Computed values

| formula | space group | case | method | remark | result | expt. |
|---|---|---|---|---|---|---|
| AuSrS2 | C2/m | - | LC-ωPBE | - | theoretical band gap 6.1 eV | - |
| gadolinium orthovanadate (GdVO4) | P4/nbm | - | DFT-PBEsol | - | volume 12 Å³/atom | GdVO4 (I41/amd): volume = 13.86 Å³/atom (293 K, diffraction) |
| scandium monoantimonide (ScSb) | P63/mmc | - | DFT-HSE06 | - | density of states within about 0.2 eV of the Fermi level 0.134 states/eV per atom | - |
| C12H10Cl2HgN2O4 | P-1 | P = 1.5 GPa | HSE12 | - | theoretical band gap 3.6 eV | - |
| Ti5Ru3 | P4/mmm | +2.4% biaxial strain in the (100) plane | HSE12s | - | theoretical band gap 0.0 eV | - |
| Cu3Hg4Pt | Pmmm | - | PET-OMAD-S (machine-learned potential) | without LO-TO splitting | highest zone-center phonon 158 cm-1 | - |
| 2H-molybdenum(IV) telluride | - | +0.75% equibiaxial strain in (11-20) | HISS | - | theoretical smallest direct gap 1.398 eV | MoTe2 (P63/mmc): smallest direct gap = 1.06 eV (roughly, as the A exciton's energy, at an unstated temperature, by spectroscopic ellipsometry, on exfoliated multilayer flakes) |
| monoclinic disilver carbonate | - | uniaxial strain ∥ [100]: +0.75% | DFT-r2SCAN | - | volume 13 Å³/atom | unstrained Ag2CO3 (P21/m): volume = 12.57 Å³/atom (diffraction) |
| Zn2ScSbO6 | R3 | - | optB88-vdW | - | electron effective mass 0.32 m_e | - |
| ZnPd4Co | P4/mmm | - | DFT-r2SCAN | doubtful: the cell isn't fully relaxed | volume 14 Å³/atom | - |
| W4VGe3 | I4/mcm | +1.5% equibiaxial strain in (001) | DFT-r2SCAN | - | volume 15 Å³/atom | - |
| C9H14F6N2O4 | P21 | - | SevenNet-0+D3(BJ) (machine-learned potential) | - | lowest optical phonon at the zone centre (negative if imaginary) 22.03 cm⁻¹ | - |
| 1T-palladium diselenide | P-3m1 | - | HSE12 | - | theoretical band gap 0.0 eV | PdSe2 (Pbca): band gap = 0.4 eV (thermal gap) |
| rhenium ditelluride (ReTe2) | P-6m2 | - | r2SCAN+rVV10 | - | density of states within about 0.2 eV of the Fermi level 0.694 states/eV per atom | - |
| MoW2Se3STe2 | P1 | ordering with P1 symmetry, 46% of pairs unlike | r2SCAN+D3(BJ) | doubtful | electron effective mass 0.61 m_e | - |
| Y3ScO6 | R-3 | +2.25% biaxial strain in the (10-10) plane | PET-OMAD-S (machine-learned potential) | - | volume 14 Å³/atom | - |
| BaMo2O4 | Imma | - | DFT (LDA) | doubtful: it includes the strain energy of another functional's geometry | formation energy -2.1 eV/atom | - |
| phi-AgIn2 | I4/mcm | - | SCAN+rVV10 | - | density of states within about 0.2 eV of the Fermi level 0.382 states/eV per atom | - |
| Zn6Au2Mg | C2/m | - | r2SCAN+SOC | - | density of states within about 0.2 eV of the Fermi level 0.259 states/eV per atom | - |
| Ni2ZrCoSi4 | Pmm2 | at the lattice parameters of CoPtNi2Si4 | DFT-PBEsol | - | mean distance to the nearest neighbour 2.213 Å; mean distance from the Zr site to its 10 nearest neighbours 2.687 Å | - |
| K2LiGaF6 | Fm-3m | at 5 GPa | DFT-r2SCAN | - | volume 12 Å³/atom | - |
| AlIn2PAs2 | Pm | - | DFT-r2SCAN | - | electron effective mass 0.07 m_e | - |
| HgAg2GeS2Se2 | Fmm2 | - | MGGAC | - | electron effective mass 0.13 m_e | - |
| NiPt2Co3Pd2 | I-4m2 | - | EAM (force field) | - | elastic constant C44 96.12 GPa; Poisson's ratio (Hill average) 0.368; longitudinal speed of sound in a polycrystal 4.719 km/s; transverse speed of sound in a polycrystal 2.156 km/s; elastic Debye temperature 308.3 K | - |